Computed values

At the HSE06 level, the (001) surface of low-temperature orthorhombic NaCN (Pmmn) (19.4 Å film) shows a calculated smallest direct gap of 6.076 eV. According to HISS, CdZn2S3 (R3m) has a calculated smallest direct gap of 3.135 eV. According to HSEsol, SnTaNbO6 (010) (Cm) (thickness t = 3.8 Å) has a calculated smallest direct gap of 4.128 eV. According to HSE06, Al5P2As2Sb (Cm) has a calculated smallest direct gap of 1.632 eV. At the HSE06 level, a (001) film of AuBiO2 (about 12 Å thick (on the ordered crystal's own axes), with As for the outermost Bi) shows a calculated smallest direct gap of 2.599 eV. According to HSE06+D3(BJ), TiSn4S9Se (Cm) (remark: doubtful: differences from other cells or methods may come from unequal k-meshes, smearings or other settings) has a calculated smallest direct gap of 1.442 eV. At the HSE06 level, LiLa2NbO6 (010) (P2_1/c) (thickness t = 8.6 Å) shows a calculated smallest direct gap of 4.904 eV. According to N12-SX, K2CaBr4 (C2/m) has a calculated smallest direct gap of 5.423 eV. According to HSE06, the (001) surface of ZnWO4 (P21/c) (10.3 Å film) has a calculated smallest direct gap of 3.920 eV. At the r2SCAN level, Li2NiO3 (C2/m) shows a calculated smallest direct gap of 1.626 eV. At the HSE06 level, BaAlSnH (11-20) (P3m1) (thickness t = 4.6 Å) shows a calculated smallest direct gap of 1.109 eV. At the HISS level, InAlBP3 (Pmn2_1) shows a calculated smallest direct gap of 1.453 eV and a hole mass (harmonic mean over directions) of 0.298 m_e. According to vdW-DF3-opt2, Cu2HfS2Se (100) (C2/m) (thickness t = 9.2 Å) has a calculated smallest direct gap of 1.023 eV. According to HSE06, Rb2AgNbS4 (010) (Fddd) (thickness t = 16.9 Å) has a calculated smallest direct gap of 2.591 eV. According to HSEsol, an ultrathin sheet of Pd2Se3 (Cmcm) (1 monolayer) has a calculated smallest direct gap of 1.462 eV. According to rVV10, an ultrathin sheet of WSeTe (Pmmn) (2 monolayers) has a calculated smallest direct gap of 1.013 eV. According to r2SCAN, the (010) surface of SrSnS2 (P21/m) (8.3 Å film) has a calculated smallest direct gap of 1.622 eV. According to HISS+SOC, ZnPSeS2 (C2/m) has a calculated smallest direct gap of 3.639 eV. According to WC, Mg2Zn3Se5 (I-4m2) has a calculated smallest direct gap of 1.728 eV. According to r2SCAN+SOC, Pb2CdS3 (001) (Cmcm) (thickness t = 8.7 Å) has a calculated smallest direct gap of 0.940 eV. At the GW (G₀W₀@r2SCAN) level, the (100) surface of BaMgAsF (P4/nmm) (8.7 Å film) shows a calculated smallest direct gap of 2.827 eV. At the HISS level, In4HgSe3 (Pmn2_1) (remark: doubtful) shows a calculated smallest direct gap of 0.372 eV. In experiments on ZnSnO3 (R-3), the band gap is 3.7 eV (powder, optical absorption). According to PBEsol, ilmenite-type ZnSnO3 (R-3) has a calculated smallest direct gap of 1.464 eV. At the HSE06 level, MgAgInSe3 (010) (Cm) (thickness t = 6.4 Å) shows a calculated smallest direct gap of 2.274 eV. According to r2SCAN+rVV10, cobalt phosphoselenide (001) (P2_13) (thickness t = 13.8 Å) has a calculated smallest direct gap of 0.425 eV. At the HSE06 level, the (010) surface of SnGeTe2 (Cm) (8.6 Å film) shows a calculated smallest direct gap of 0.897 eV. At the HSE06 level, a sheet of In2PbF4 (I4/mmm) (3 layers) shows a calculated smallest direct gap of 2.348 eV. According to vdW-DF3-opt2, PbClBr (110) (Pnma) (thickness t = 7.8 Å) has a calculated smallest direct gap of 3.279 eV. According to HSE06+D3, an ultrathin sheet of ScAgP2Se6 (P-31c) (2 monolayers) has a calculated smallest direct gap of 2.715 eV. According to HSE12, Sc3InN4 (010) (Pmmn) (thickness t = 11.3 Å) has a calculated smallest direct gap of 2.352 eV. At the HSE06 level, the (100) surface of Tl2PtCl5Br (I4mm) (13.8 Å film) shows a calculated smallest direct gap of 2.888 eV. At the HSE06 level, SrZnOTe (11-20) (P6_3mc) (thickness t = 4.2 Å) shows a calculated smallest direct gap of 3.590 eV.